First-principles data

At the DFT-PBEsol level, YSc$_{2}$AlN$_{4}$ [Cm] ((001) in-plane biaxial strain of -1%) shows an energy relative to the unstrained structure of 2.189 meV per atom and a ⟨σ$_{∥}$⟩ (tension positive) of -3.230 GPa.

According to DFT-PBEsol, Ca$_{3}$In$_{2}$As$_{4}$ [Pnnm] ((010) in-plane biaxial strain of +1.5%) (remark: doubtful) has an energy relative to the unstrained structure of 3.407 meV per atom.

At the DFT-PBEsol level, Fe2CoNi [Pmmm] (-0.5% uniaxial strain along [010]) shows a cell volume per atom of 11 A^3/atom.

According to DFT-PBEsol, Pb$_{3}$SeTe$_{2}$ [C2/m] (Immm ordering) has a cell length a of 7.762 Å, a lattice constant b of 13.43 Å, a unit cell dimension c of 4.471 Å, a calculated density of 8.328 g cm⁻³ and a mean distance to the closest neighbouring atom of 3.120 Å.

According to DFT-PBEsol, Ge3Si3N8 [Pm] (-2% biaxial strain in the (001) plane) has an electron effective mass m* of 0.43 mₑ.

At the optB86b-vdW level, HfTi$_{3}$N$_{4}$ [R$\bar{3}$m] (+2% strain along [0001], no Poisson relaxation) shows a N(E) within ~0.2 eV of E$_{F}$ of 0.397 states/eV per atom.

According to SCAN, CuScO$_{2}$ [P4/mmm] has a cell volume per atom of 10 A^3/atom. In experiments on CuScO2 (P63/mmc), the volume is 12.78 Å³/atom (11 K, diffraction).

According to PET-MAD-S 1.6 (machine-learned potential), Ca$_{4}$PBiO [I4mm] ((100) in-plane biaxial strain of +1%) (remark: without LO-TO splitting) has an ω$_{max}$(Γ) of 391 cm-1.

At the DFT-PBEsol level, TiMo$_{5}$ [P4/mmm] (-2% axial strain in the [100] direction) (remark: doubtful: the k-mesh, or the interpolation on it, may be too coarse) shows a N(E) within ~0.2 eV of E$_{F}$ of 0.540 states/eV per atom.

According to DFT-PBEsol, LiZnP [F-43m] (-1% biaxial strain in the (001) plane) has a cell volume per atom of 15 A^3/atom. Measurements on unstrained LiZnP (F-43m) find a volume of 16.08 Å³/atom (diffraction).

At the EAM (force field) level, delta-TaNi$_{3}$ (-3.6% axial strain in the [001] direction) shows an energy relative to the unstrained structure of 10.70 meV per atom and a uniaxial stress (+ tensile, − compressive) of -8.229 GPa.

At the MACE-MPA-0 (machine-learned potential) level, LuAuAl [F$\bar{4}$3m] (remark: without LO-TO splitting) shows an ω$_{max}$(Γ) of 200 cm-1.

At the RPBE+SOC level, CuAu-ordered Ga2SbAs [P-4m2] (+0.5% biaxial strain in the (001) plane) shows a cell volume per atom of 28 A^3/atom.

According to DFT-PBEsol, Sr2HfTiO6 [P4/mmm] (+1.5% biaxial strain in the (110) plane) has an out-of-plane strain ε$_{⊥}$ for the (110) orientation of -0.720 %.

At the DFT-PBEsol level, HfMoCN [P3m1] (+3% (0001) biaxial strain, out-of-plane dimension fixed) shows a mean distance to the closest neighbouring atom of 2.223 Å, a shortest Mo nearest-neighbour distance of 2.184 Å and a maximum first-shell Mo–neighbour separation r$_{max}$ of 2.230 Å.

According to PET-OMAD-S (machine-learned potential), WTi$_{3}$Si$_{2}$Ge$_{2}$ [Pmm2] has a G$_{VRH}$ of 66.68 GPa, a polycrystalline Young's modulus (Hill) of 173.9 GPa, a VRH Poisson's ratio of 0.304, a polycrystalline P-wave velocity of 5.683 km/s, a S-wave velocity of the polycrystalline material of 3.014 km/s and a θ$_{D}$ from the mean sound velocity of 407.1 K.

According to DFT-HSE06, Hf2ZrTiS8 [P2/m] (+4.5% uniaxial strain along [010], other dimensions held) has a calculated direct gap E$_{g}$,dir of 1.308 eV.

At the DFT (LDA) level, In$_{3}$Ga$_{3}$S$_{2}$Se$_{4}$ [Cm] shows an electron effective mass m* of 0.09 mₑ.

At the GW (G0W0@PBE) level, HfTiO4 [Pc] shows a calculated band gap of 4.6 eV. In experiments on HfTiO4 (orthorhombic, Pbcn), the optical gap is 3.42 eV (nanostructure, nanocrystalline sputtered film, allowed indirect transition, optical transmission).

At the HSE06@PBE level, a 2D sheet of Sn$_{2}$SO (strained +2% along both in-plane axes) shows a calculated direct gap E$_{g}$,dir of 2.326 eV.

At the PBE+rVV10L level, SnGeSi$_{2}$O$_{8}$ [Cmm2] shows a calculated band gap of 2.2 eV.

According to DFT-PBE, MgCdZn2O4 [Cm] has a cell volume per atom of 13 A^3/atom.

At the DFT (LDA) level, cassiterite (SnO$_{2}$) ((001) in-plane biaxial strain of -0.8%) shows an energy relative to the unstrained structure of 1.516 meV per atom and a ⟨σ$_{∥}$⟩ (tension positive) of -2.614 GPa.

According to HSE06@PBE, MgZnSn2O6 [R3] has a calculated direct gap E$_{g}$,dir of 3.628 eV.

According to DFT-PBE, TlTaO$_{4}$ [Cmc2$_{1}$] ((001) in-plane biaxial strain of +0.8%) has a maximum first-shell Tl–neighbour separation r$_{max}$ of 2.489 Å and an out-of-plane strain ε$_{⊥}$ for the (001) orientation of -0.437 %.

At the DFT (LDA) level, PbHgS$_{2}$ [R$\bar{3}$m] (under 8 GPa pressure) shows a cell length a of 3.900 Å, a unit cell dimension c of 18.50 Å, a calculated density of 9.649 g cm⁻³, a mean distance to the closest neighbouring atom of 2.694 Å, a shortest Pb nearest-neighbour distance of 2.805 Å and a maximum first-shell Pb–neighbour separation r$_{max}$ of 2.805 Å.

According to DFT-PBE, BaMgTe$_{2}$O$_{7}$ [Ama2] (-3% axial strain in the [100] direction) has an electron effective mass m* of 1.12 mₑ.

According to PW91, InGaN$_{2}$ [P$\bar{4}$m2] has a calculated band gap of 0.4 eV. As measured, In0.5Ga0.5N (alloy, wurtzite, P63mc) has a band gap of 1.75 eV (film, 295 K, optical absorption).

At the DFT-PBEsol level, wurtzite CdTe [P6$_{3}$mc] shows an elastic modulus C$_{33}$ of 72.26 GPa, an elastic modulus C$_{44}$ of 11.82 GPa, a VRH Poisson's ratio of 0.349, a polycrystalline P-wave velocity of 3.214 km/s, a S-wave velocity of the polycrystalline material of 1.548 km/s and a θ$_{D}$ from the mean sound velocity of 160.1 K. As measured, CdTe (cubic, F-43m) has a Debye temperature of 162 K (300 K). As measured, CdTe (zincblende, F-43m) has a Poisson's ratio of 0.41, a longitudinal speed of sound of 3.35 km/s and a transverse speed of sound of 1.7 km/s (300 K).

According to DFT-PBEsol, Na$_{3}$Cr$_{3}$GeO$_{8}$ [P2/m] (-1% axial strain in the [010] direction) has a maximum first-shell Cr–neighbour separation r$_{max}$ of 2.007 Å and an average strain perpendicular to the loading direction of 0.220 %.

At the DFT-PBE level, Mg$_{10}$GaBi [C2] shows a cell volume per atom of 23 A^3/atom.

According to DFT-PBE, Sc$_{5}$Nb [Pmm2] has a N(E) within ~0.2 eV of E$_{F}$ of 1.416 states/eV per atom.